Calculated properties

formula & space group & case & measured & functional & remark & result \\
\hline
Zn2Sn2S3Se & R3m & - & - & r²SCAN & doubtful: it relaxed to a cell whose proportions differ from the given one's by over 8%; without LO-TO splitting & top optical phonon 365 cm-1 \\
ordered PtTa$_{0.75}$Nb$_{0.25}$ & I4/mmm, no. 139 & in the unit cell of Pt$_4$NbV$_3$ & - & r²SCAN & - & mean distance to the nearest neighbour 2.713 Å; mean distance from the Ta site to its 12 nearest neighbours 2.742 Å \\
Mg$_2$CdHgZn$_2$Te$_6$ & P2, no. 3 & - & - & AM05 & - & hole mass (harmonic mean over directions) 0.336 m_e; energy of mixing from MgCdZnTe3 and MgHgZnTe3 in the P2 structure 0.038 meV/atom \\
SrMgCu2Ge2 & P-3m1 & - & - & PET-OMAD-S (machine-learned potential) & - & lowest optical phonon at the zone centre (negative if imaginary) 84.80 cm⁻¹ \\
Mg$_6$NiPtPd$_4$ & I4/mmm, no. 139 & -1.6% strain applied along the [001] axis & - & r²SCAN & - & density of states within about 0.4 eV of the Fermi level 0.309 states/eV per atom; energy relative to the unstrained cell 0.895 meV/atom; uniaxial stress, positive in tension -0.756 GPa \\
Hf$_2$ZrRh & P4/mmm, no. 123 & +1.6% [110] uniaxial strain, lateral dimensions fixed & - & HSEsol+SOC & - & theoretical band gap 0.00 eV \\
Ag$_3$AsSe$_4$ & P-43m, no. 215 & - & - & PBEsol & - & density of states within about 0.2 eV of the Fermi level 0.484 states/eV per atom; shear modulus (Hill average) 10.48 GPa; Young's modulus (Hill average) 29.65 GPa; elastic constant C11 65.24 GPa; elastic constant C12 54.19 GPa; elastic constant C44 16.06 GPa \\
Ag$_2$PAsO$_6$ & P-1, no. 2 & - & - & AM05 & doubtful & hole mass (harmonic mean over directions) 2.039 m_e \\
MgCu2In2S5 & Cm & +3% biaxial strain in the (010) plane & - & PBEsol & - & volume 21.9 Å³/atom \\
TaMo$_7$ & I4/mmm, no. 139 & - & - & PET-OMat-S (machine-learned potential) & - & bulk modulus 242 GPa \\
ordered Cu$_2$Si$_{0.5}$Ge$_{0.5}$Se$_3$ & Cm, no. 8 & - & - & PET-OMat-S (machine-learned potential) & - & transverse speed of sound in a polycrystal 2.200 km/s; elastic Debye temperature 262.4 K \\
SrMnRhP2 & I-4m2 & - & - & PET-OMat-S (machine-learned potential) & - & volume 17.9 Å³/atom \\
Ni2TaPO7 & Cm & - & - & HSE06 & not the ground state & mean distance from the Ta site to its 4 nearest neighbours 1.871 Å \\
FrTl$_2$NbS$_4$ & I-42m, no. 121 & -1.6% strain applied along the [110] axis & - & PBEsol & - & energy relative to the unstrained cell 0.018 meV/atom; uniaxial stress, positive in tension -0.016 GPa \\
SrNiCuGa & R3m, no. 160 & - & - & HSE06 & - & density of states within about 0.2 eV of the Fermi level 0.461 states/eV per atom; mean Fermi velocity 6.858 10⁵ m/s \\
Al3GaGeAs2Se & Cm & - & - & PBEsol & - & volume 23.2 Å³/atom \\
SrAsPN$_4$ & Cc, no. 9 & - & - & EV93 & - & mean electronic relative permittivity 4.553; long-wavelength refractive index (mean over directions) 2.134 \\
Ca$_2$PI & P-3m1, no. 164 & - & Ca2PI (R-3m): volume = 29.75 Å³/atom (diffraction) & PBEsol & - & volume 29.5 Å³/atom \\
CdIr$_3$ & Imm2, no. 44 & - & - & LDA & - & density of states within about 0.4 eV of the Fermi level 0.750 states/eV per atom \\
Ti2Fe3S4 & Cm & - & - & SOGGA & - & theoretical band gap 0.00 eV \\
Gd$_3$ScO & Pm-3m, no. 221 & under 4.5 GPa & - & SevenNet-0 (machine-learned potential) & not the ground state & lowest optical phonon at the zone centre (negative if imaginary) -108.2 cm⁻¹ \\
Ba$_2$La$_2$O$_5$ & C2/m, no. 12 & in the unit cell of Ba$_2$Y$_2$O$_5$ & - & HSE06 & - & theoretical band gap 4.02 eV \\
YCuMnGe2 & I-4m2 & -0.75% uniaxial strain along [110] & - & r²SCAN & - & volume 17.4 Å³/atom \\
Nb$_2$SnSSe$_5$ & P3m1, no. 156 & - & - & GAM & - & density of states within about 0.2 eV of the Fermi level 0.540 states/eV per atom \\
Mn$_5$Fe$_3$N$_2$ & I4/mmm, no. 139 & - & - & r²SCAN & - & density of states within about 0.4 eV of the Fermi level 0.479 states/eV per atom; spin polarisation near the Fermi level -21.62 %; highest zone-centre vibration of the computed cell 645.3 cm⁻¹; largest spin moment on one atom 3.130 μB; energy of mixing from Mn4N and Fe4N in the Pm-3m structure -82.17 meV/atom \\
InGa3P3Sb & P3m1 & - & - & PBEsol & - & shear modulus (Hill average) 35.85 GPa; Young's modulus (Hill average) 91.27 GPa; elastic constant C11 116.0 GPa; elastic constant C12 48.53 GPa; elastic constant C13 32.00 GPa; elastic constant C33 146.4 GPa \\
V$_2$NiPd$_5$ & I4/mmm, no. 139 & - & - & vdW-DF2 & - & density of states within about 0.2 eV of the Fermi level 1.350 states/eV per atom; spin polarisation near the Fermi level 87.05 %; largest spin moment on one atom 1.470 μB \\
Sc$_4$SiSe$_3$ & I4/mmm, no. 139 & - & - & r²SCAN & - & lowest optical phonon at the zone centre (negative if imaginary) 101.2 cm⁻¹ \\
ordered Mg$_{0.4}$Zn$_{0.6}$S$_{0.6}$Te$_{0.4}$ & R3m, no. 160 & +2% [1-100] uniaxial strain, lateral dimensions fixed & - & HSE06 & without LO-TO splitting & top optical phonon 360 cm-1 \\
CsLiSO$_4$ & F-43m, no. 216 & - & - & rMGGAC & - & mean electron mass 0.65 m_e \\
YRh$_4$P$_3$ & P4/mmm, no. 123 & in the unit cell of CaRh$_4$P$_3$ & - & r²SCAN & - & resistivity from phonons at 300 K (in the basal plane) 34.59 μΩ cm; resistivity from phonons at 300 K (along c) 27.37 μΩ cm; electron-phonon coupling constant λ 0.335; electrons' mean free path at 300 K 7.059 nm \\
Fe3Pb & P63/mmc & - & - & r²SCAN & - & lowest optical phonon at the zone centre (negative if imaginary) 72.97 cm⁻¹ \\